Simulation summary

orthorhombic InI (indium monoiodide) (Cmcm) was studied in r2SCAN+rVV10, where its mean atomic volume equals 36 Å³ per atom. In experiments on InI (Cmcm), the volume is 37.20 Å³/atom (diffraction).
The neutral V_Zn defect in orthorhombic Ti2ZnN (Cmcm) (Zn-rich) was studied in DFT-r2SCAN, where its E_f equals 2.2 eV.
monoclinic Ca2Ag2Hg (C2/m) was studied in DFT-PBEsol, where its G-modulus equals 16 GPa and its elastic modulus (E) equals 44 GPa.
Within the study of a defect (r2SCAN, against HSE06's band edges), the Ge_i defect in orthorhombic ZrSnO4 (Cmmm) is found to have a defect formation energy E_f (E_F at midgap, most favorable chemical potentials) of -0.19 eV and a ΔE_f of the interstitial (E_F at mid-gap, μ of the pure element) of -0.19 eV.
tetragonal In4SbTe3 (I4/mmm) was studied in DFT-r2SCAN, where its ⟨γ⟩_Wulff equals 0.26 J m-2, its flatness of the equilibrium crystal shape equals 1, its elongation of the Wulff shape equals 1.04 and its 5 nm particle formation energy equals -0.265 eV per atom.
orthorhombic La3Ir4Ge4 (Immm) was studied in r2SCAN+rVV10, where its G-modulus equals 54 GPa and its elastic modulus (E) equals 144 GPa.
orthorhombic Sc4C2As (Cmcm) was studied in DFT-r2SCAN (remark: the magnetic order is undecided), where its net spin moment equals 0.0 Bohr magnetons per atom.
tetragonal In2BiP(0 0 1) (I-42d) was studied in DFT-r2SCAN, where its specific surface energy equals 0.6 J m-2.
Cu6ZnAl6 (Immm) was studied in DFT-r2SCAN, where its bulk elastic modulus equals 120 GPa.
A neutral Ti vacancy in TiRuSi (Ima2) (Ti-rich) was studied in DFT-r2SCAN, where its E_f equals 3.3 eV.
Within r2SCAN+U, averaged at 300 K, over all directions, Ni5ZrO4(BO3)2 (Pnma) is found to have an average effective mass of holes of 4.59 m₀.
Within r2SCAN+rVV10, cubic Ba3Bi4O12 (Im-3m) is found to have a net spin moment of 0.0 Bohr magnetons per atom.
tetragonal Sr2H2Te (I4/mmm) was studied in DFT-HSE06, where its calculated smallest valence-to-conduction band separation at the same k-point equals 2.64 eV, its density ρ equals 4.49 g/cm^3 and its decomposition energy ΔE_d (compound minus competing phases) equals 6 meV per atom.
monoclinic KLaSiSe4 (P21) was studied in DFT-HSE06, where its calculated energy gap equals 3.0 eV.
Within r2SCAN+rVV10, rhombohedral Sc3SbTe2 (R3m) (no spin) is found to have a density ρ of 5.58 g/cm^3, a cohesive energy (E_coh) of 4.70 eV per atom and a density of states at the Fermi level of 0.463 per eV per atom.
Within an estimate of Ce³⁺'s light (r2SCAN+U ΔSCF and a learned potential's force constants, scaled to measurement), Sr3Ga3SbSi2O14 (P321) is found to have an estimated Ce³⁺ 5d→4f emission energy of 3.35 eV.
alpha-zinc metaphosphate (C2/c) was studied in DFT-r2SCAN, where its G-modulus equals 45 GPa and its elastic modulus (E) equals 116 GPa.
Within r2SCAN+U, the (0 0 1) surface plane of orthorhombic Ni3(AsO4)2 (trinickel bis(arsenate)) (Cmce) (on: anion) is found to have a ΔE_H* (anion site) of -0.47 eV.
tetragonal Cs3Ag2F6 (I4/mmm) was studied in r2SCAN+rVV10, where its net spin moment equals 0.0 Bohr magnetons per atom.
Sr8Bi5I (I-4) was studied in G0W0 with spin-orbit coupling, where its calculated energy gap equals 1.0 eV.
Within r2SCAN+D4, trigonal Zr2PI2 (P-3m1) is found to have an E_f of -1.3 eV per atom.
cubic Os (osmium) (Fm-3m) was studied in DFT-r2SCAN, where its G-modulus equals 254 GPa and its elastic modulus (E) equals 634 GPa. In experiments on Os (P63/mmc), the shear modulus is 275.2 GPa (single crystal, Hill average of measured single-crystal constants). In experiments on Os (hexagonal, P63/mmc), the Young's modulus is 620 GPa (298 K).
Within r2SCAN+U, triclinic Li6Mn9O20 (P-1) is found to have a net spin moment of 0.4 Bohr magnetons per atom.
Cs3GaO3 (P21/c) was studied in DFT-r2SCAN, where its hydrogenic donor binding energy equals 66.1 meV, its donor Bohr radius equals 10.5 Å and its ε_static (point-charge screening) equals 11.1.
orthorhombic bismuth tungsten oxide (Pca21) was studied in DFT-HSE06, where its calculated energy gap equals 3.3 eV.
Within r2SCAN+rVV10, In2Si2O7 (C2/m) is found to have a net spin moment of 0.0 Bohr magnetons per atom.
tetragonal BaPdIn2Sn (I4mm) was studied in DFT-r2SCAN, where its mean atomic volume equals 27 Å³ per atom.
Within r2SCAN+rVV10, orthorhombic La4Bi2S9 (Pnma) is found to have a bulk elastic modulus of 74 GPa.
tetragonal CaWO4 (calcium wolframate) (I41/a) was studied in an estimate of Ce³⁺'s light (r2SCAN+U ΔSCF and a learned potential's force constants, scaled to measurement), where its estimated Ce³⁺ 5d→4f emission energy equals 3.03 eV.
Within DFT-r2SCAN, the (10-13) surface of ThHf2N3 (P-3m1) is found to have a specific surface energy of 1.8 J m-2.
Within DFT-r2SCAN, the (111) surface of CaMg8Pd4 (I4/mmm) is found to have a specific surface energy of 1.0 J m-2.
tetragonal Sr2Zn5Ga3 (P4mm) was studied in DFT-r2SCAN, where its density ρ equals 5.88 g/cm^3, its decomposition energy ΔE_d (compound minus competing phases) equals 22 meV per atom, its cohesive energy (E_coh) equals 2.32 eV per atom and its density of states at the Fermi level equals 0.35 per eV per atom.